Benchmark for CaMnSi (P4/nmm)

Volume. Calculations give 20.73 Å³/atom with DFT (r2SCAN), 20.03 Å³/atom with DFT-PBE, 20.5 Å³/atom with r2SCAN+rVV10, 19.47 Å³/atom with SevenNet-0 (machine-learned potential), 19.12 Å³/atom with DFT-PBEsol and 19.95 Å³/atom with MACE-MPA-0 (machine-learned potential). Measurements give 20.82 Å³/atom (diffraction) and 20.81 Å³/atom (diffraction).

Lattice constant c. Calculations give 7.544 Å with DFT-PBEsol and 7.745 Å with DFT-PBE. In the lab it is 7.121 Å (powder, neutron diffraction at low temperature) and 7.149 Å (300 K, powder X-ray diffraction).

Lattice constant a. Calculations give 3.935 Å with DFT-PBE and 3.898 Å with DFT-PBEsol. Measurements give 4.172 Å (powder, neutron diffraction at low temperature) and 4.194 Å (300 K, powder X-ray diffraction).